Calculated properties

HSE03 gives AgAlSe4Ti in No. 82 (keeping the AgAlSnSe4 lattice) a calculated band gap of 1.81 eV.
WC predicts that AlIrLiNb in No. 216 (remark: doubtful: the gap is so narrow that the bands may be crossed or inverted) has a calculated band gap of 0.02 eV.
DD-RSH-CAM predicts that chalcopyrite AgAlS2 in I-42d (+3% shear strain between [110] and [001]) (remark: doubtful: differences from other cells or methods may come from unequal k-meshes, smearings or other settings) has a calculated band gap of 3.66 eV. As measured, unstrained AgAlS2 (I-42d) has a band gap of 3.19 eV (single crystal, 300 K, thermoreflectance).
AM05 gives CoMnNiPt in No. 47 a calculated band gap of 0.00 eV.
HSE06 predicts that Cl6KNaPu in No. 8 (+3% equibiaxial strain in (001), other strain components zero) has a calculated band gap of 3.23 eV.
DSH gives F2O6P2Zr in No. 164 a calculated band gap of 8.38 eV.
r2SCAN predicts that Co2MoPt in No. 139 has a calculated band gap of 0.00 eV.
HSE06 gives Cu3BiTe4 in P-43m a calculated band gap of 0.00 eV.
evGW@r2SCAN predicts that C6Cl4S4 in No. 14 has a calculated band gap of 3.62 eV.
HSE06+D3 predicts that PtS8Ti3 in No. 166 (+4.5% equibiaxial strain in (0001), other strain components zero) has a calculated band gap of 1.24 eV.
mBEEF gives scandium oxide in No. 61 a calculated band gap of 4.56 eV. Measurements on Sc2O3 (Ia-3) find a band gap of 6.3 eV.
HSE06 predicts that BeHg2ZnTe4 in R3m has a calculated band gap of 1.04 eV.
r2SCAN predicts that layered lithium chromium oxide in No. 166 (+1.6% [0001] uniaxial strain, lateral dimensions fixed) (remark: not the ground state) has a calculated band gap of 2.23 eV.
r2SCAN predicts that Fe3GeZn2 in No. 166 (ferromagnetic alignment) has a calculated band gap of 0.00 eV.
HSE06 predicts that Co2Pt5Zr in No. 139 (antiferromagnetic order between adjacent (001) planes) has a calculated band gap of 0.00 eV.
B3LYP predicts that cubic indium nitride has a calculated band gap of 0.80 eV. As measured, it has a band gap of 0.61 eV (zincblende, direct).
r2SCAN+D3(BJ) gives HfSe8V2Zr in No. 10 (at p = 3 GPa) a calculated band gap of 0.00 eV.
HISS predicts that Ge2Ni4Si2Zr3 in No. 71 (+2% isotropic strain within the (010) plane) has a calculated band gap of 0.00 eV.
HISS+SOC gives Co2WZn in No. 123 (-2.4% equibiaxial strain in (001), other strain components zero) a calculated band gap of 0.00 eV.
HSE06 predicts that ClCs2F5NaSb in No. 107 (keeping the Cs2NaFeClF5 lattice) has a calculated band gap of 4.99 eV.
LDA predicts that AuMgPd2 in No. 131 (uniaxial strain ε = +1.5% along [110]) has a calculated band gap of 0.00 eV.
PBEsol+DMFT gives Al3Mo4Nb in No. 123 a calculated band gap of 0.00 eV.
PBEsol+DMFT gives Cr3Fe in No. 63 (-2.4% isotropic strain within the (001) plane) a calculated band gap of 0.00 eV.
HSE06+D3(BJ) predicts that C22H18O2 in No. 2 (at p = 0.5 GPa) (remark: doubtful: the cell isn't fully relaxed) has a calculated band gap of 3.20 eV.